L12-ordered Cu3Ag by HSE06 → theoretical band gap 0.00 eV
B11 AuTi (space group P4/nmm), applied [110]–[001] shear of +2.25% by PBEsol → density of states within about 0.2 eV of the Fermi level 0.522 states/eV per atom, mean Fermi velocity 4.165 10⁵ m/s, energy relative to the unstrained cell 2.556 meV/atom, shear stress 2.232 GPa
KCs3I4 (space group Cmmm) by PET-MAD-S 1.6 (machine-learned potential) → volume 54.9 Å³ per atom
Co4CuNb (space group F-43m) by HSE06 → theoretical band gap 0.00 eV
rock-salt AgCl (space group Fm-3m), +0.8% uniaxial strain along [111] by PET-OMAD-S (machine-learned potential) → volume 20.2 Å³ per atom; vs experimental value: unstrained AgCl (Fm-3m): volume 21.33 Å³/atom (diffraction)
CaSrBaS3 (space group C2/m) by r²SCAN+D4 → theoretical band gap 2.66 eV
MgWRh2 (space group P4/mmm) by PBEsol → lowest optical phonon at the zone centre (negative if imaginary) 136.5 cm⁻¹
Rh2Mo (space group P6_3/mmc) by r2SCAN → formation energy -0.05 eV per atom
CsRbHOCl (space group P1) by HISS → theoretical smallest direct gap 5.621 eV
silver indium selenide (space group Pmn2_1) by PET-OMat-S (machine-learned potential) → bulk modulus 41 GPa; vs experimental value: AgInSe2 (chalcopyrite, I-42d): bulk modulus 42 GPa
Mg2RaTeS2 (space group Immm) by PBEsol → formation energy -1.44 eV per atom
L12 titanium trialuminide by r2SCAN → density 3.459 g/cm³, mean distance to the nearest neighbour 2.796 Å, mean distance from Ti to its 12 nearest neighbours 2.796 Å; vs experimental value: TiAl3 (I4/mmm): density 3.4 g/cm³
wurtzite cadmium oxide (space group P6_3mc) by HISS (remark: without LO-TO splitting) → highest zone-center phonon 480 cm⁻¹; vs experimental value: CdO (rocksalt, Fm-3m): highest zone-centre phonon 262 cm⁻¹ (infrared measurements)
Zn6PtCu3Mg2 (space group Imm2) by LDA → theoretical band gap 0.00 eV
fluorite-type cobalt disilicide (space group Fm-3m), +2% biaxial strain parallel to (001), zero out-of-plane strain by PBEsol → resistivity times mean free path, ρλ (in the basal plane) 9.279 10⁻¹⁶ Ω m², resistivity times mean free path, ρλ (along c) 9.752 10⁻¹⁶ Ω m², energy relative to the unstrained cell 12.57 meV/atom, mean in-plane stress, positive in tension 7.668 GPa
Ti2NbAu (space group Fm-3m) by r²SCAN+SOC → formation energy -0.28 eV per atom